Calculated properties

CdMn2SnO6 (R3), on the lattice of ZnMn2SnO6 / mBEEF / largest local spin magnetic moment μ$_{spin}$ 4.282 Bohr magnetons
neodymia (#12) / DFT (PBEsol) / largest local spin magnetic moment μ$_{spin}$ 2.836 Bohr magnetons; vs experiment: Nd2O3 (trigonal A-type, P-3m1): ordered moment = 1.87 μB (ceramic, for Nd, 0.28 K, neutron powder diffraction)